Calculated properties

When CdYAsSe (R3m) is calculated with DFT-PBEsol, the calculated E_gap is 0.81 eV.

We ran DFT-PBEsol on Sr2SnSe3 (P-3m1) and found that its hole effective mass m_h* harmonically averaged over directions is 0.421 m0, its VRH shear modulus G is 28.02 GPa, its isotropic Young's modulus in the Voigt–Reuss–Hill (VRH) scheme is 70.49 GPa, its elastic stiffness coefficient c11 is 82.29 GPa and its elastic stiffness coefficient c12 is 24.66 GPa.

When KTaO3 (Cmmm) is calculated with DFT-PBEsol, the E_form is -2.71 eV atom⁻¹. Measurements on KTaO3 (perovskite, Pm-3m) find a formation enthalpy of -1408 kJ/mol (powder, calorimetry).

When GaTe (R-3m) (+1.5% uniaxial strain along [11-20]) is calculated with r2SCAN+D3(BJ), the lowest zone-center optical phonon frequency (negative if imaginary) is 48.25 cm-1.

We ran hybrid DFT (HSE06) on Ag2Au2SnSb (P4mm) and found that its average volume per atom is 20.6 Å³/atom.

When Ni3Sn4 (C2/m) (at 10 GPa) is calculated with DFT (r2SCAN), the lowest zone-center optical phonon frequency (negative if imaginary) is 106.6 cm-1.

We ran HISS on Al2B3As3Sb2 (Imm2) (remark: doubtful) and found that its calculated E_gap is 0.41 eV.

When CdCaTe2 (P4/mmm) is calculated with HISS, the density of states within about 0.2 eV of the Fermi energy is 0.163 states/eV per atom, the Fermi-surface average of v_F is 3.493 10⁵ m/s, the VRH shear modulus G is 24.88 GPa, the isotropic Young's modulus in the Voigt–Reuss–Hill (VRH) scheme is 63.30 GPa, the elastic stiffness coefficient c11 is 79.29 GPa and the elastic stiffness coefficient c12 is 33.74 GPa.

We ran MS1 on Mg2Cd4SeSTe4 (C2) and found that its average volume per atom is 28.6 Å³/atom.

When BaAg2SiSe3S (Cm) is calculated with DFT-PBEsol, the E_form is -0.81 eV atom⁻¹.

We ran MACE-MPA-0 (machine-learned potential) on Sc3BiSe4Te2 (Cm) (remark: doubtful: it includes the strain energy of another functional's geometry) and found that its E_form is -1.22 eV atom⁻¹.

When ScNbV2P2 (I4mm) is calculated with DFT (LDA), the density of states within about 0.2 eV of the Fermi energy is 0.634 states/eV per atom.

We ran rMS-RPBEl on Mg3PbSe4 (I-42m) (remark: doubtful) and found that its average electron effective mass is 0.54 m0.

We ran DFT (r2SCAN) on Cs2SnGeF2Br4 (Pm) (remark: doubtful: two programs disagree under PBEsol) and found that its maximum zone-centre vibrational frequency of the computational cell is 519.4 cm-1.

When B6NP5 (P3m1) is calculated with PET-MAD-S 1.6 (machine-learned potential), the lowest zone-center optical phonon frequency (negative if imaginary) is 132.9 cm-1.

We ran HSE06+D3 on alpha-O (C2/m) (at 3 GPa) and found that its average volume per atom is 14.2 Å³/atom.